DFT results

HfZr2Ti3N6 in No. 8, -1.5% biaxial strain in the (001) plane; SCAN; DOS near EF (about ±0.4 eV): 0.349 states/eV per atom
Zr3Ti5Si8 in No. 25, at 4 GPa; DFT-r2SCAN; DOS near EF (about ±0.4 eV): 0.508 states/eV per atom
FeCr2Se4 in No. 227, on the lattice of FeCr2S4; DFT-r2SCAN; DOS near EF (about ±0.4 eV): 0.376 states/eV per atom; spin polarization P close to the Fermi level: 80.46 %; maximum atom-resolved spin moment: 2.951 Bohr magnetons; vs experiment: unstrained FeCr2Se4 (monoclinic, C2/m): ordered moment = 3.4 μB (for Fe, neutron diffraction)
C14 Laves phase TiFe2, -2.4% biaxial strain in the (0001) plane, other dimensions held; DFT-r2SCAN (remark: doubtful); DOS near EF (about ±0.4 eV): 0.797 states/eV per atom; spin polarization P close to the Fermi level: -8.46 %; maximum atom-resolved spin moment: 1.826 Bohr magnetons; vs experiment: TiFe2 (P63/mmc): ordered moment = 1.4 μB (for Fe, the largest, on the 6h site, at 4 K)
LaIBr in No. 164, P-3m1 order with 10% unlike pairs; PBE+D3(BJ) (remark: doubtful); DOS near EF (about ±0.4 eV): 0.876 states/eV per atom
SnSi11 in No. 21, +1.5% biaxial strain in the (001) plane; DFT-PBEsol; DOS near EF (about ±0.4 eV): 0.366 states/eV per atom; half-trace of the in-plane stress tensor (compression negative): 2.918 GPa
AgCu2In in No. 156; PW91 (remark: doubtful); DOS near EF (about ±0.4 eV): 0.254 states/eV per atom
Hf2Ta3WC6 in No. 5, +2% uniaxial strain along [100]; DFT-PBE; DOS near EF (about ±0.4 eV): 0.308 states/eV per atom; E(ε) − E(0): 6.274 meV atom⁻¹; uniaxial stress σ (positive in tension): 9.105 GPa
Ba3TaTi2O9 in P4/mmm, -2% biaxial strain in the (001) plane; DFT-r2SCAN; DOS near EF (about ±0.4 eV): 0.186 states/eV per atom; E(ε) − E(0): 13.35 meV atom⁻¹; half-trace of the in-plane stress tensor (compression negative): -8.155 GPa
ZrNbRu2Si2 in No. 6, at 2 GPa; vdW-DF-C09; DOS near EF (about ±0.4 eV): 0.620 states/eV per atom
Al2NP in No. 160, Pm order with 50% unlike pairs; DFT-PBEsol; DOS near EF (about ±0.4 eV): 0.094 states/eV per atom; energy relative to the ordered R3m structure: 0.000 meV atom⁻¹
Hf8Al2C3N3 in No. 164; DFT (LDA); DOS near EF (about ±0.4 eV): 0.345 states/eV per atom
La3TiAl2O9 in No. 123; DFT-PBE; DOS near EF (about ±0.4 eV): 0.190 states/eV per atom; spin polarization P close to the Fermi level: 31.94 %; maximum atom-resolved spin moment: 0.380 Bohr magnetons
Ta3Co8Al in No. 160; PW91; DOS near EF (about ±0.4 eV): 1.355 states/eV per atom
Rh5B4 in P63/mmc, at 2 GPa; DFT-PBEsol; DOS near EF (about ±0.4 eV): 0.325 states/eV per atom
RuCo4Si10 in No. 166, +1.5% uniaxial strain along [0001]; DFT-PBE; DOS near EF (about ±0.4 eV): 0.364 states/eV per atom; E(ε) − E(0): 1.580 meV atom⁻¹; uniaxial stress σ (positive in tension): 2.581 GPa
MoWN2 in P-6; MS2; DOS near EF (about ±0.4 eV): 0.786 states/eV per atom
KCo2In9 in No. 191, at 1 GPa; vdW-DF; DOS near EF (about ±0.4 eV): 0.456 states/eV per atom
Pt2AlCu9 in No. 123; optB86b-vdW; DOS near EF (about ±0.4 eV): 0.307 states/eV per atom
W2Mo2GeSi7 in No. 6; DFT-PBE; DOS near EF (about ±0.4 eV): 0.147 states/eV per atom
LiCrF3 in P213; revPBE; DOS near EF (about ±0.4 eV): 0.343 states/eV per atom; spin polarization P close to the Fermi level: 100 %; maximum atom-resolved spin moment: 3.752 Bohr magnetons
Ti4Hf4CN7 in No. 38; DFT-PBE; DOS near EF (about ±0.4 eV): 0.333 states/eV per atom
lautite (CuAsS) in Pnma, +1.5% biaxial strain in the (001) plane; DFT-PBEsol; DOS near EF (about ±0.4 eV): 0.117 states/eV per atom; E(ε) − E(0): 2.287 meV atom⁻¹; half-trace of the in-plane stress tensor (compression negative): 1.373 GPa
Pt4SSe3Te4 in No. 156, +2% uniaxial strain along [0001], other dimensions held; DFT (LDA); DOS near EF (about ±0.4 eV): 0.356 states/eV per atom